DFT results

xenotime YPO4 in I41/amd was studied in PBEsol, where its calculated smallest direct gap equals 6.045 eV. In experiments on it, the optical gap is 8.55 eV (powder, 7 K, exciton peak in VUV luminescence excitation spectrum). Within SevenNet-l3i5 (machine-learned potential), rhombohedral GeTe is found to have a formation energy of -0.10 eV per atom. Experimentally, GeTe (R3m) has a formation enthalpy of -7.8 kcal/mol (298 K). Within r2SCAN, layered LiCoO2 (at 10 GPa) is found to have a mean electron effective mass of 1.67 electron masses. LiTaO3 in P6322 was studied in PET-OMAD-S (machine-learned potential), where its bulk modulus equals 184 GPa. When LiTaO3 (R3c) is measured, the bulk modulus is 124.6 GPa (single crystal, 298 K, constant E, Reuss value from measured single-crystal elastic constants).